Simulation summary

Sc2LiNaTe4 in P4/mmm by r²SCAN (remark: without LO-TO splitting) -> top zone-centre optical mode 257 1/cm
TiMg2GeO6 in R3, constrained to the Mg2SnGeO6 lattice by r²SCAN -> calculated band-gap energy 3.42 eV
VTiTa2C4 in P2/m, -2% (010) biaxial strain by PET-OMAD-S (machine-learned potential) -> volume per atom 9.9 A^3/atom
Pb2SnSi3Ge6 in P31m, -2.4% (0001) biaxial strain by MS2 -> volume per atom 24.8 A^3/atom
ordered SnS0.5Te0.5 in Pm, +1.5% (010) biaxial strain by PET-OMAD-S (machine-learned potential) -> volume per atom 29.6 A^3/atom
tetrataenite (NiFe) by GGA-PBEsol -> mean density of states in a window of roughly ±0.2 eV centred on E_F 0.645 states/eV per atom, mean carrier speed at the Fermi energy 4.546 10⁵ m/s, spin polarization near the Fermi level -30.97 %, VRH shear modulus G 101.2 GPa, Young's modulus E in the Hill approximation 260.8 GPa, single-crystal elastic constant C11 385.7 GPa
SnFeLiO4 in I-4m2 by rigid-ion Morse (force field) -> highest zone-center phonon frequency of the computed cell 875.3 1/cm
ordered PbSi0.25Ge0.75 in Pm by PET-OMat-S (machine-learned potential) (remark: without LO-TO splitting) -> top zone-centre optical mode 304 1/cm
PdCu5 in C2/m, +0.8% biaxial strain in the (010) plane by MEAM (force field) -> strain energy E_s 1.057 meV atom⁻¹, average in-plane stress (tensile positive) 1.742 GPa
PtAsF, sheet, +0.75% uniaxial strain in its plane, at right angles to a shortest lattice vector by HSE -> calculated band-gap energy 2.74 eV
YPaO4 in I41/amd, +4.5% biaxial strain in the (001) plane, other dimensions held by r²SCAN -> hole eff. mass (directional harmonic avg.) 1.140 m0, strain energy E_s 74.59 meV atom⁻¹, average in-plane stress (tensile positive) 18.75 GPa
ordered Ga0.25Al0.75N in Pm, Pm atomic arrangement with 33% mixed pairs by MACE-MPA-0 (machine-learned potential) -> volume per atom 10.9 A^3/atom
TiH2 in Fm-3m, constrained to the ZrH2 lattice by GGA-PBEsol -> calculated band-gap energy 0.00 eV [lab value: unstrained TiH2 (phase not stated): band gap = 0 eV (a metal, no gap)]
Al3Ba3SiGe2 in R32 by GGA-PBE -> mean density of states in a window of roughly ±0.2 eV centred on E_F 0.553 states/eV per atom
Si2CGe in Pmm2 by GGA-PBEsol (remark: without LO-TO splitting) -> top zone-centre optical mode 630 1/cm
Sn2Si6C7Ge in P3m1 by GFN1-xTB (tight binding) -> mean density of states in a window of roughly ±0.4 eV centred on E_F 0.053 states/eV per atom
VTiZrN3 in P3m1, -2% (11-20) biaxial strain by GGA-PBEsol -> mean density of states in a window of roughly ±0.2 eV centred on E_F 0.488 states/eV per atom, strain energy E_s 14.28 meV atom⁻¹, average in-plane stress (tensile positive) -11.82 GPa
ordered In0.5Ga0.5S in P-6m2, constrained to the InGaSe2 lattice by HSE06@PBE -> calculated band-gap energy 1.17 eV
Cs3LuCl3Br3 in R3m by PET-OMAD-S (machine-learned potential) -> volume per atom 41.7 A^3/atom
Pt2TiLa in Fm-3m by GGA-PBEsol (remark: not the ground state) -> E_form -0.58 eV/atom
ordered Si0.25Ge0.75O2 in Immm by HSE06@PBE -> calculated band-gap energy 4.18 eV
Fe2BiAlO6 in C2/m by GGA-PBEsol (remark: not the ground state) -> volume per atom 12.1 A^3/atom
Fe2Ni in Fm-3m by r²SCAN+rVV10 -> net spin moment 2.27 μ_B/atom
WS2 in P63/mmc by r²SCAN+D3(BJ) -> calculated band-gap energy 1.12 eV [lab value: band gap = 1.35 eV (2H)]
TiHfSr2O6 in Amm2 by GGA-PBE (remark: without LO-TO splitting) -> top zone-centre optical mode 748 1/cm
In5PAs4 in R3m, +3.38% shear strain between [11-20] and [1-100] by PBE+D4 -> strain energy E_s 2.867 meV atom⁻¹, shear stress component 0.986 GPa
Pb2CuZr in P4/nmm by PET-MAD-S 1.6 (machine-learned potential) -> volume per atom 21.8 A^3/atom
ZnSiO3 in R3c by GGA-PBEsol -> calculated band-gap energy 3.67 eV
Ag2Li in Fd-3m by GGA-PBE -> bulk modulus B 54 GPa
alpha-Sr3P2O8 in R-3m, -0.8% (0001) biaxial strain by mBJ -> electron band mass 2.04 m0
Mo2ZrN3 in C2/m by MACE-MPA-0 (machine-learned potential) -> volume per atom 11.2 A^3/atom
ordered PtGe0.5Si0.5 in Pmma by PET-OMat-S (machine-learned potential) -> bulk modulus B 156 GPa